First-principles data

Crystal  Space group  Case  Theory  Remark  Result  experiment
Al2P2SeS5  Cm  -  PBEsol+D3  doubtful: it includes the strain energy of another functional's geometry  energy of mixing from AlPSe3 and AlPS3 in the C2/m structure 17.04 meV/atom  -
Mg2AlTaO6  Fm-3m  -  r2SCAN  -  mean electron mass 0.35 m_e  -
Ta3Pb  P4/mmm  -  r2SCAN  -  volume 19.2 Å³/atom  -
In3NPSb  P3m1  -  WC  -  density of states within about 0.2 eV of the Fermi level 0.207 states/eV per atom  -
MnPd2Ga  Fm-3m  -  r2SCAN  -  density of states within about 0.2 eV of the Fermi level 0.425 states/eV per atom; mean Fermi velocity 7.754 10⁵ m/s; spin polarisation near the Fermi level -17.93 %; largest spin moment on one atom 4.186 μB  -
beta-magnesium silver antimonide  -  under biaxial strain of +0.75% in the (100) plane  PBEsol  -  calculated band gap 0.00 eV  unstrained MgAgSb (I-4c2): band gap 0.16 eV (estimate from experiment)
barium iron tantalate (Ba2FeTaO6)  Fm-3m  -  MN15-L  not the ground state  largest spin moment on one atom 4.275 μB  -
Rb2TeO3  P321  +1.5% biaxial strain in the (0001) plane, other dimensions held  HSE06+BSE  -  binding energy of the lowest direct exciton 1.865 eV; energy of the lowest bright exciton 3.374 eV; refractive index at 589 nm with excitons 1.817  -
Tl2ZrCl4IBr  Cm  +3% biaxial strain in the (001) plane  PET-OMat-S (machine-learned potential)  -  volume 35.7 Å³/atom  -
Ti2RhPtAl2  P-6m2  -  LDA  -  volume 14.3 Å³/atom  -
Pb2Sb2O4BrCl  Amm2  -0.8% uniaxial strain along [001]  r2SCAN  -  lowest optical phonon at the zone centre (negative if imaginary) 56.72 cm⁻¹; mean electronic relative permittivity 5.398; long-wavelength refractive index (mean over directions) 2.323  -
YSc2AlN4  Pmmm  -  mBJ  -  hole mass (harmonic mean over directions) 0.433 m_e  -
AsP  P-3m1  -  vdW-DF-C09  doubtful: it relaxed to a cell whose proportions differ from the given one's by over 8%  density of states within about 0.2 eV of the Fermi level 0.165 states/eV per atom; mean Fermi velocity 7.656 10⁵ m/s  -
CuF3  C2/m  -2.4% biaxial strain in the (001) plane  LDA+U  -  net moment 0.50 μB/atom  -
B20 PtAl  P213  -  HSE06  doubtful: it includes the strain energy of another functional's geometry  energy of formation -1.24 eV/atom  formation enthalpy -199.9 kJ/mol (quoted from the de Boer and Pretorius compilations)
ordered Mg0.25Zn0.75S0.5Se0.5  R3m  -  r2SCAN  -  energy of formation -1.07 eV/atom  -
BaNiSn3  I4mm  -  r2SCAN  -  energy of formation -0.49 eV/atom  -
Ca2Rh3Cd  R-3m  -  PBEsol  -  bulk modulus 113 GPa  -
Ga4AlPN3Sb  Cm  -  PBEsol  doubtful  density of states within about 0.4 eV of the Fermi level 0.115 states/eV per atom  -
InMnGaF6  P312  +3% biaxial (0001) strain at constant perpendicular cell length  AM05  -  net moment 0.56 μB/atom  -
ordered Cs0.5Rb0.5SnF3  Pm  lattice fixed to that of CsRbGe2F6  HSE06  -  calculated band gap 3.33 eV  -
ordered NaAl0.5Ga0.5S1.5Te0.5  P1  -  PBEsol+D3(BJ)  doubtful: it includes the strain energy of another functional's geometry  energy of formation -1.00 eV/atom  -
In3AlN3P  P3m1  -  r2SCAN  -  lattice constant a 3.558 Å; lattice constant c 11.94 Å; density 5.636 g/cm³; mean distance to the nearest neighbour 2.118 Å  -
zinc blende beryllium sulfide  F-43m  -  HSE06  -  calculated band gap 4.07 eV  band gap 5.5 eV